WMo2TaN4 (space group No. 187), Sn_Mo center, 1 out of 8; r2SCAN; lattice parameter along the a axis: 2.876 Å; lattice constant c: 11.71 Å; average distance from the dopant site to its 6 nearest neighbors: 2.394 Å; change in cell volume per atom: 2.371 %
In3GaSe3S (space group No. 156), N_S center, 1 in every 4, with -3% equibiaxial strain parallel to (0001) in the ordered crystal's frame; PBE+D3(BJ); lattice parameter along the a axis: 3.811 Å; lattice constant c: 16.29 Å; average distance from the dopant site to its 3 nearest neighbors: 2.127 Å; change in cell volume per atom: -2.357 %
HfTiN2 (space group No. 123), W_Hf center, dopant: W, 12.5%; LDA; lattice parameter along the a axis: 3.064 Å; lattice constant c: 4.322 Å; average distance from the dopant site to its 6 nearest neighbors: 2.161 Å; change in cell volume per atom: -0.999 %
HfTi3AlN3 (space group No. 164), O_N center (site 1 of 4), dopant: O, 5.56%; LDA; lattice parameter along the a axis: 2.996 Å; lattice constant c: 23.48 Å; average distance from the dopant site to its 6 nearest neighbors: 2.180 Å; change in cell volume per atom: 0.035 %
As2Te3 (space group C2/m); PBE+D3(BJ); lattice parameter along the a axis: 14.06 Å; b-axis length: 4.034 Å; lattice constant c: 9.729 Å; conventional unit cell angle β: 96.29 degrees [lab value: a = 14.4 Å (300 K, on the paper's own axes)]
SnGe2Si3N8 (space group No. 5); PBEsol; lattice parameter along the a axis: 9.480 Å; b-axis length: 6.801 Å; lattice constant c: 6.641 Å
Al2Se3 (space group No. 146), As_Se center (site 2 of 4), 1 out of 24; r2SCAN; lattice parameter along the a axis: 6.691 Å; lattice constant c: 19.35 Å; average distance from the dopant site to its 4 nearest neighbors: 2.477 Å; change in cell volume per atom: 0.020 %
Pd; PBEsol; lattice parameter along the a axis: 3.873 Å; calculated density: 12.17 g/cm³; average nearest-neighbor distance: 2.739 Å; mean interatomic distance between palladium and its 12 nearest neighbouring atoms: 2.739 Å [lab value: a = 3.891 Å (fcc), density = 12.02 g/cm³ (wrought metal)]
monoclinic WO3 (space group No. 14); PBEsol; lattice parameter along the a axis: 7.615 Å; b-axis length: 7.498 Å; lattice constant c: 7.698 Å [lab value: a = 7.297, b = 7.528, c = 7.68 Å (monoclinic, powder, P21/n setting, XRD Rietveld refinement, on the paper's own axes)]
Y6InAlN8 (space group No. 12); PBEsol; lattice parameter along the a axis: 21.68 Å; b-axis length: 3.383 Å; lattice constant c: 5.842 Å
Sc2InN3 (space group No. 164), +3% biaxial epitaxial strain on (0001), i.e. {111} referred to the cubic parent cell; LDA; lattice parameter along the a axis: 3.287 Å; lattice constant c: 7.568 Å
TaNb2Ru9 (space group No. 164); PBEsol; lattice parameter along the a axis: 5.444 Å; lattice constant c: 6.671 Å; calculated density: 12.38 g/cm³; average nearest-neighbor distance: 2.721 Å; shortest interatomic distance: 2.721 Å
β-Si3N4 (space group No. 176), B_Si center, dopant: B, 8.33%; PBEsol; lattice parameter along the a axis: 7.571 Å; lattice constant c: 2.884 Å; average distance from the dopant site to its 4 nearest neighbors: 1.606 Å; change in cell volume per atom: -2.494 %
Ta2Nb13C6N9 (space group No. 8), far configuration; r2SCAN; lattice parameter along the a axis: 7.722 Å; b-axis length: 8.979 Å; lattice constant c: 10.03 Å; minimum Ta–Ta separation: 5.162 Å
ZrTiH2 (space group No. 47), Hf_Ti center, 1 out of 8; PBEsol; lattice parameter along the a axis: 3.044 Å; b-axis length: 3.112 Å; lattice constant c: 4.793 Å; average distance from the dopant site to its 4 nearest neighbors: 1.977 Å; change in cell volume per atom: 1.358 %
ZrTiS4 (space group No. 59); PBE; lattice parameter along the a axis: 3.566 Å; b-axis length: 4.956 Å
InGaP2 (space group No. 160), Cd_In center (site 2 of 2), biaxial ε∥ = -1% in (0001) ({111} in cubic indices), 1/8 substitution; PBE; lattice parameter along the a axis: 4.012 Å; lattice constant c: 40.18 Å; average distance from the dopant site to its 4 nearest neighbors: 2.534 Å; change in cell volume per atom: 0.341 %
GaAlN2 (space group No. 21), Zn_Al center, biaxial ε∥ = -1.5% in (110) ({100} in cubic indices), 1/8 substitution; PBEsol; lattice parameter along the a axis: 4.377 Å; b-axis length: 4.542 Å; lattice constant c: 4.356 Å; average distance from the dopant site to its 4 nearest neighbors: 1.990 Å; change in cell volume per atom: 0.626 %
Zr2S3Se, sheet; PBEsol; lattice parameter along the a axis: 3.653 Å; b-axis length: 6.326 Å; average nearest-neighbor distance: 2.562 Å; vertical height h between the lowest and highest atoms: 3.068 Å; mean interatomic distance between selenium and its 3 nearest neighbouring atoms: 2.680 Å
TaNbS4 (space group No. 187); PBE+D3(BJ); lattice parameter along the a axis: 3.299 Å; lattice constant c: 11.62 Å
tetragonal SnP; PBE; lattice parameter along the a axis: 3.870 Å; lattice constant c: 6.088 Å; calculated density: 5.453 g/cm³; average nearest-neighbor distance: 2.638 Å; shortest interatomic distance: 2.638 Å [lab value: a = 3.831, c = 5.963 Å, density = 5.68 g/cm³ (GeP type, tetragonal, high-pressure phase quenched to ambient, powder X-ray diffraction)]
Nb6BiSb (space group No. 200); r2SCAN; lattice parameter along the a axis: 5.315 Å
HfTi2VO8 (space group No. 3), Sb_Hf center, 1 out of 4; PBEsol; lattice parameter along the a axis: 4.599 Å; b-axis length: 5.510 Å; lattice constant c: 4.967 Å; average distance from the dopant site to its 6 nearest neighbors: 2.007 Å; change in cell volume per atom: -0.081 %
SnMoS4 (space group P-6m2), In substituting for Sn, 25% In; PBE+D3(BJ); lattice parameter along the a axis: 3.356 Å; lattice constant c: 11.96 Å; average distance from the dopant site to its 6 nearest neighbors: 2.573 Å; change in cell volume per atom: 0.035 %
TiTaC2 (space group No. 59), W_Ti center, 1 out of 8; r2SCAN; lattice parameter along the a axis: 3.114 Å; b-axis length: 4.401 Å; lattice constant c: 6.218 Å; average distance from the dopant site to its 6 nearest neighbors: 2.203 Å; change in cell volume per atom: 0.019 %
NaAlSi (space group P4/nmm), under +0.75% of biaxial strain in the (001) plane; PBEsol; lattice parameter along the a axis: 4.133 Å; lattice constant c: 7.279 Å [lab value: unstrained NaAlSi (anti-PbFCl type, tetragonal, P4/nmm): a = 4.122, c = 7.363 Å (XRD)]
BiSbSeTe2 (space group P1); PBE+D3(BJ); lattice parameter along the a axis: 4.251 Å; b-axis length: 7.336 Å; lattice constant c: 10.17 Å
HgZn4S3Se2 (space group No. 8); PBEsol; lattice parameter along the a axis: 6.771 Å; b-axis length: 3.909 Å; lattice constant c: 16.41 Å
BaAgAs (space group P63/mmc), Mg substituting for Ag, 1 in 8; PBE; lattice parameter along the a axis: 4.654 Å; lattice constant c: 9.173 Å; average distance from the dopant site to its 3 nearest neighbors: 2.652 Å; change in cell volume per atom: 0.624 %
SrCa3F8 (space group Pm-3m), O substituting for F, 6.25% O; r2SCAN; lattice parameter along the a axis: 5.552 Å; average distance from the dopant site to its 10 nearest neighbors: 2.640 Å; change in cell volume per atom: 0.588 %
Hf4SSe6Te (space group No. 6), P_Se center (site 4 of 6), 1 out of 12; PBE+D3(BJ); lattice parameter along the a axis: 6.421 Å; b-axis length: 3.704 Å; lattice constant c: 12.18 Å; average distance from the dopant site to its 3 nearest neighbors: 2.543 Å; change in cell volume per atom: -1.732 %
MgCdSn2O6 (space group Cm); PBE; lattice parameter along the a axis: 11.82 Å; b-axis length: 3.271 Å; lattice constant c: 7.412 Å